Computed values

LaAlSi (P-6m2) by r2SCAN meta-GGA → plasma frequency 2.38 eV, rms Fermi velocity 4.64 ×10⁵ m/s, resistivity times mean free path 44.7 ×10⁻¹⁶ Ω m², lowest plasma frequency 2.27 eV, highest plasma frequency 2.43 eV, resistivity times mean free path along best axis 42.6 ×10⁻¹⁶ Ω m² [experiment: LaAlSi (I41md): plasma energy = 1.49 eV (single crystal, 295 K, infrared reflectivity)]
Ni4Pt3V2 (#12) by r2SCAN meta-GGA → plasma frequency 2.71 eV, rms Fermi velocity 2.13 ×10⁵ m/s, resistivity times mean free path 15.5 ×10⁻¹⁶ Ω m², lowest plasma frequency 2.30 eV, highest plasma frequency 3.33 eV, resistivity times mean free path along best axis 11.1 ×10⁻¹⁶ Ω m²
Li3Rh2Al4 (P-3m1) by r2SCAN meta-GGA → plasma frequency 6.44 eV, rms Fermi velocity 7.70 ×10⁵ m/s, resistivity times mean free path 9.56 ×10⁻¹⁶ Ω m², lowest plasma frequency 5.60 eV, highest plasma frequency 6.83 eV, resistivity times mean free path along best axis 8.57 ×10⁻¹⁶ Ω m²
As2MnTi (#164) by r2SCAN meta-GGA → plasma frequency 4.28 eV, rms Fermi velocity 5.34 ×10⁵ m/s, resistivity times mean free path 15.0 ×10⁻¹⁶ Ω m², lowest plasma frequency 4.23 eV, highest plasma frequency 4.37 eV, resistivity times mean free path along best axis 14.9 ×10⁻¹⁶ Ω m²
BiMg2O4 (#227) by r2SCAN meta-GGA → plasma frequency 0.40 eV, rms Fermi velocity 1.42 ×10⁵ m/s, resistivity times mean free path 512 ×10⁻¹⁶ Ω m²
AsMnV (#129) by r2SCAN meta-GGA → plasma frequency 2.34 eV, rms Fermi velocity 2.86 ×10⁵ m/s, resistivity times mean free path 26.7 ×10⁻¹⁶ Ω m², lowest plasma frequency 1.99 eV, highest plasma frequency 2.50 eV, resistivity times mean free path along best axis 24.0 ×10⁻¹⁶ Ω m²
As3BiSb2Y6 (#12) by r²SCAN+rVV10 → plasma frequency 2.20 eV, rms Fermi velocity 6.58 ×10⁵ m/s, resistivity times mean free path 68.2 ×10⁻¹⁶ Ω m², lowest plasma frequency 2.12 eV, highest plasma frequency 2.28 eV, resistivity times mean free path along best axis 63.1 ×10⁻¹⁶ Ω m²
MgRhTeO6 (P-31c) by r2SCAN meta-GGA → plasma frequency 1.23 eV, rms Fermi velocity 1.37 ×10⁵ m/s, resistivity times mean free path 48.5 ×10⁻¹⁶ Ω m², lowest plasma frequency 0.80 eV, highest plasma frequency 1.39 eV, resistivity times mean free path along best axis 39.8 ×10⁻¹⁶ Ω m²
Zr3InN (Pmmm) by r2SCAN meta-GGA → plasma frequency 3.34 eV, rms Fermi velocity 3.47 ×10⁵ m/s, resistivity times mean free path 16.6 ×10⁻¹⁶ Ω m², lowest plasma frequency 2.60 eV, highest plasma frequency 4.38 eV, resistivity times mean free path along best axis 10.9 ×10⁻¹⁶ Ω m²
Al5LaPd2 (#71) by r2SCAN meta-GGA → plasma frequency 5.04 eV, rms Fermi velocity 7.83 ×10⁵ m/s, resistivity times mean free path 15.9 ×10⁻¹⁶ Ω m², lowest plasma frequency 4.44 eV, highest plasma frequency 5.32 eV, resistivity times mean free path along best axis 14.1 ×10⁻¹⁶ Ω m²
Ag2Ga3 (#15) by r2SCAN meta-GGA → plasma frequency 5.55 eV, rms Fermi velocity 8.52 ×10⁵ m/s, resistivity times mean free path 14.4 ×10⁻¹⁶ Ω m², lowest plasma frequency 5.21 eV, highest plasma frequency 6.06 eV, resistivity times mean free path along best axis 12.6 ×10⁻¹⁶ Ω m²
TaNbCo (Fmmm) by r2SCAN meta-GGA → plasma frequency 3.53 eV, rms Fermi velocity 3.07 ×10⁵ m/s, resistivity times mean free path 13.0 ×10⁻¹⁶ Ω m², lowest plasma frequency 3.39 eV, highest plasma frequency 3.77 eV, resistivity times mean free path along best axis 11.5 ×10⁻¹⁶ Ω m²
Y2Pt3ZnAl4 (P-4m2) by r2SCAN meta-GGA → plasma frequency 4.86 eV, rms Fermi velocity 5.32 ×10⁵ m/s, resistivity times mean free path 12.0 ×10⁻¹⁶ Ω m², lowest plasma frequency 2.99 eV, highest plasma frequency 5.57 eV, resistivity times mean free path along best axis 9.20 ×10⁻¹⁶ Ω m²
Na2LiPt2O6 (C2/m) by r2SCAN meta-GGA → plasma frequency 1.13 eV, rms Fermi velocity 1.06 ×10⁵ m/s, resistivity times mean free path 45.2 ×10⁻¹⁶ Ω m², lowest plasma frequency 0.47 eV, highest plasma frequency 1.44 eV, resistivity times mean free path along best axis 28.9 ×10⁻¹⁶ Ω m²
Au3Ge4La2Zn (#115) by r2SCAN meta-GGA → plasma frequency 3.92 eV, rms Fermi velocity 7.01 ×10⁵ m/s, resistivity times mean free path 23.9 ×10⁻¹⁶ Ω m², lowest plasma frequency 2.94 eV, highest plasma frequency 4.32 eV, resistivity times mean free path along best axis 20.1 ×10⁻¹⁶ Ω m²
Ba2Ag3Al (Fmmm) by r2SCAN meta-GGA → plasma frequency 2.97 eV, rms Fermi velocity 3.90 ×10⁵ m/s, resistivity times mean free path 25.1 ×10⁻¹⁶ Ω m², lowest plasma frequency 2.14 eV, highest plasma frequency 3.35 eV, resistivity times mean free path along best axis 21.3 ×10⁻¹⁶ Ω m²
Ba2MgSn6 (#164) by r2SCAN meta-GGA → plasma frequency 4.45 eV, rms Fermi velocity 7.64 ×10⁵ m/s, resistivity times mean free path 20.8 ×10⁻¹⁶ Ω m², lowest plasma frequency 2.55 eV, highest plasma frequency 5.14 eV, resistivity times mean free path along best axis 15.8 ×10⁻¹⁶ Ω m²
Ti4PdAg (P4/mmm) by r2SCAN meta-GGA → plasma frequency 3.36 eV, rms Fermi velocity 3.96 ×10⁵ m/s, resistivity times mean free path 18.1 ×10⁻¹⁶ Ω m², lowest plasma frequency 3.25 eV, highest plasma frequency 3.57 eV, resistivity times mean free path along best axis 14.9 ×10⁻¹⁶ Ω m²
Al2MnW (#99) by r2SCAN meta-GGA → plasma frequency 3.04 eV, rms Fermi velocity 4.42 ×10⁵ m/s, resistivity times mean free path 23.9 ×10⁻¹⁶ Ω m², lowest plasma frequency 1.71 eV, highest plasma frequency 3.52 eV, resistivity times mean free path along best axis 18.0 ×10⁻¹⁶ Ω m²
Sc5Sb2P (Pnma) by r2SCAN meta-GGA → plasma frequency 1.23 eV, rms Fermi velocity 1.38 ×10⁵ m/s, resistivity times mean free path 48.1 ×10⁻¹⁶ Ω m², lowest plasma frequency 1.15 eV, highest plasma frequency 1.29 eV, resistivity times mean free path along best axis 42.7 ×10⁻¹⁶ Ω m²
Mg11YZn (#12) by r2SCAN meta-GGA → plasma frequency 4.58 eV, rms Fermi velocity 7.22 ×10⁵ m/s, resistivity times mean free path 18.1 ×10⁻¹⁶ Ω m², lowest plasma frequency 4.04 eV, highest plasma frequency 5.43 eV, resistivity times mean free path along best axis 13.4 ×10⁻¹⁶ Ω m²
Hf2S4Sr (#63) by r2SCAN meta-GGA → plasma frequency 2.08 eV, rms Fermi velocity 3.53 ×10⁵ m/s, resistivity times mean free path 44.8 ×10⁻¹⁶ Ω m², lowest plasma frequency 1.18 eV, highest plasma frequency 2.72 eV, resistivity times mean free path along best axis 32.7 ×10⁻¹⁶ Ω m²
GaN2Sc4Sn (#187) by r2SCAN meta-GGA → plasma frequency 3.89 eV, rms Fermi velocity 4.67 ×10⁵ m/s, resistivity times mean free path 15.9 ×10⁻¹⁶ Ω m², lowest plasma frequency 1.68 eV, highest plasma frequency 4.62 eV, resistivity times mean free path along best axis 11.6 ×10⁻¹⁶ Ω m²
Ag6In6Y (#71) by r2SCAN meta-GGA → plasma frequency 4.96 eV, rms Fermi velocity 8.11 ×10⁵ m/s, resistivity times mean free path 17.3 ×10⁻¹⁶ Ω m², lowest plasma frequency 4.78 eV, highest plasma frequency 5.10 eV, resistivity times mean free path along best axis 16.0 ×10⁻¹⁶ Ω m²
CuHfTa (#129) by r2SCAN meta-GGA → plasma frequency 5.13 eV, rms Fermi velocity 4.70 ×10⁵ m/s, resistivity times mean free path 9.06 ×10⁻¹⁶ Ω m², lowest plasma frequency 3.27 eV, highest plasma frequency 5.85 eV, resistivity times mean free path along best axis 6.96 ×10⁻¹⁶ Ω m²
Bi2Pd7Se2 (#12) by r2SCAN meta-GGA → plasma frequency 3.57 eV, rms Fermi velocity 4.96 ×10⁵ m/s, resistivity times mean free path 20.5 ×10⁻¹⁶ Ω m², lowest plasma frequency 3.01 eV, highest plasma frequency 4.45 eV, resistivity times mean free path along best axis 14.3 ×10⁻¹⁶ Ω m²
GaNiV (#189) by r2SCAN meta-GGA → plasma frequency 1.85 eV, rms Fermi velocity 1.29 ×10⁵ m/s, resistivity times mean free path 19.8 ×10⁻¹⁶ Ω m², lowest plasma frequency 1.71 eV, highest plasma frequency 2.09 eV, resistivity times mean free path along best axis 16.0 ×10⁻¹⁶ Ω m²
EuNaP2Pt2 (#194) by r2SCAN meta-GGA → plasma frequency 4.64 eV, rms Fermi velocity 4.55 ×10⁵ m/s, resistivity times mean free path 13.9 ×10⁻¹⁶ Ω m², lowest plasma frequency 2.11 eV, highest plasma frequency 5.49 eV, resistivity times mean free path along best axis 10.8 ×10⁻¹⁶ Ω m²
FeRh3Zr4 (#123) by r2SCAN meta-GGA → plasma frequency 4.31 eV, rms Fermi velocity 4.33 ×10⁵ m/s, resistivity times mean free path 12.3 ×10⁻¹⁶ Ω m², lowest plasma frequency 1.78 eV, highest plasma frequency 5.13 eV, resistivity times mean free path along best axis 8.79 ×10⁻¹⁶ Ω m²
La2Cu6P5 (I4/mmm) by r2SCAN meta-GGA → plasma frequency 3.67 eV, rms Fermi velocity 4.85 ×10⁵ m/s, resistivity times mean free path 19.0 ×10⁻¹⁶ Ω m², lowest plasma frequency 3.62 eV, highest plasma frequency 3.76 eV, resistivity times mean free path along best axis 18.7 ×10⁻¹⁶ Ω m²
Be2CuPt3 (#123) by r2SCAN meta-GGA → plasma frequency 6.40 eV, rms Fermi velocity 8.66 ×10⁵ m/s, resistivity times mean free path 11.5 ×10⁻¹⁶ Ω m², lowest plasma frequency 6.38 eV, highest plasma frequency 6.41 eV, resistivity times mean free path along best axis 10.5 ×10⁻¹⁶ Ω m²
HRh6Ti2 (#225) by r2SCAN meta-GGA → plasma frequency 5.66 eV, rms Fermi velocity 5.55 ×10⁵ m/s, resistivity times mean free path 8.98 ×10⁻¹⁶ Ω m²